Computed values

With DFT (PBE), we obtain for Hf2ZrC3 (P-3m1) a density of states within about 0.2 eV of the Fermi level of 0.142 states/eV per atom.
Calculations on the (100) face of TiNbSi2 (Immm) (film thickness 5.4 Å) with DFT (PBE) yield a density of states within about 0.2 eV of the Fermi level of 0.897 states/eV per atom.
Calculations on a neutral Si vacancy (V_Si) (site 6 of 8) in Hf3ZrTi4Si8 (Pm) (32-atom host supercell) with DFT (PBEsol) yield a density of states within about 0.4 eV of the Fermi level of 0.473 states/eV per atom.
With MS2, we obtain for ZrTaVSi6 (P2) (remark: doubtful: it includes the strain energy of another functional's geometry) an energy of mixing from ZrTa2Si6 and ZrV2Si6 in the C222 structure of 6.806 meV/atom.
Calculations on a neutral Si antisite on the Sn site (Si_Sn) in zinc-blende Si0.5Sn0.5 (32-site supercell, μ_Sn at the Sn-rich limit) with RPBE (remark: doubtful: it includes the strain energy of another functional's geometry) yield a formation energy of -0.76 eV.
Calculations on TaN (P63/mmc) with DFT (PBE) yield a lattice constant a of 2.918 Å, a lattice constant c of 5.913 Å, a density of 14.84 g/cm³, a mean distance to the nearest neighbour of 2.242 Å and a shortest distance between two atoms of 2.242 Å. In experiments on it, a = 3.048, c = 4.918 Å (diffraction). In experiments on TaN (hexagonal, P-62m), the density is 14.1 g/cm³ (directly measured, not X-ray density).
With DFT (PBE), we obtain for the (100) face of ordered Si1.5Ge0.5C (Imm2) (film thickness 9.7 Å) an electron affinity of 4.68 eV.
With DFT (PBEsol), we obtain for substitutional S on the P site (S_P) in ordered GaP0.5As0.5 (P3m1) (11.1% S substitution) a lattice constant a of 3.925 Å, a lattice constant c of 6.437 Å, a mean distance from the doped site to its 4 nearest neighbours of 2.458 Å and a change in volume per atom of 0.651 %.
Calculations on a neutral N vacancy in ScInN2 (R-3m) (28-atom cell) with DFT (PBEsol) yield a mean outward shift of the defect site's first shell of neighbours of 0.022 Å and a largest shift of a host atom of 0.123 Å.
Calculations on a (001) surface slab of PbSe (approximately 9 Å thick, with Sn on the outermost Pb sites) with DFT-LDA yield an ionization potential of 4.62 eV.
Calculations on the (11-20) face of CuPt-ordered Ga0.5Al0.5As (film thickness 8.0 Å) with MS2 (remark: doubtful: it includes the strain energy of another functional's geometry) yield a surface energy of 0.79 J/m2.
Calculations on ordered Sn0.125Si0.875 (P-43m) with DFT (PBE) yield a volume of 22.1 Å³/atom.
Calculations on W substituting for Ti in TiNbAlC (P-3m1) (1 in 8) with r2SCAN meta-GGA yield a lattice constant a of 3.075 Å, a lattice constant c of 13.79 Å, a mean distance from the doped site to its 3 nearest neighbours of 2.103 Å and a change in volume per atom of -0.712 %.
With rev-vdW-DF2, we obtain for a neutral Se vacancy (site 2 of 5) in WMo3Se5Te3 (P3m1) (36-atom cell) a mean outward shift of the defect site's first shell of neighbours of -0.137 Å and a largest shift of a host atom of 0.155 Å.
Calculations on the (110) face of η-AuSn4 (Ccce) (film thickness 8.7 Å) with DFT (PBE) yield a mean distance to the nearest neighbour of 2.846 Å, a distance between the film's outermost nuclei of 7.550 Å and a shortest distance between two atoms of 2.802 Å.
With DFT (PBE), we obtain for a neutral I vacancy (V_I) in rock-salt TlI (32-atom host supercell) a mean outward shift of the defect site's first shell of neighbours of 0.087 Å and a largest shift of a host atom of 0.087 Å.
With DFT-LDA, we obtain for the (100) face of YSc2InN4 (I-4m2) (film thickness 11.5 Å) an ionization potential of 3.84 eV.
Calculations on the (001) face of FeB4 (Pnnm) (film thickness 7.5 Å) with DFT (PBE) (remark: doubtful) yield a mean distance to the nearest neighbour of 1.738 Å, a distance between the film's outermost nuclei of 5.812 Å and a shortest distance between two atoms of 1.637 Å.
With DFT (PBE), we obtain for neutral interstitial C (C_i) in FePtNi (Cm) (36-atom host supercell) a density of states within about 0.4 eV of the Fermi level of 0.945 states/eV per atom, a spin polarisation near the Fermi level of -47.17 %, a net spin moment of the cell of 44.32 μB and a largest spin moment on one atom of 2.938 μB.
Calculations on the (11-20) face of AgAl (R-3m) (film thickness 4.4 Å) with DFT-LDA yield a work function of 4.70 eV.
Calculations on a (110) surface slab of SrCa2F6 (around 10 Å thick, {111} surface in the parent cubic setting, substitutional Cl on the outermost F sites) with PBE0@PBE yield an ionization potential of 9.96 eV.
With DFT (PBE), we obtain for a neutral Sn vacancy (V_Sn) in ordered Sn0.5Si0.5O2 (I4_1/amd) (36-atom host supercell) (remark: doubtful: the moment doesn't fit the electron count, so bands are partly filled on this k-mesh) a net spin moment of the cell of 1.745 μB and a largest spin moment on one atom of 0.241 μB.
Calculations on GaGe8Si3 (P1) (near pair) with GFN1-xTB (tight binding) yield a calculated gap between filled and empty levels of 0.000 eV.
Calculations on a neutral Pt vacancy in Pt3Cd (Pm-3m) (32-atom cell) with DFT (PBEsol) yield a density of states within about 0.4 eV of the Fermi level of 0.815 states/eV per atom.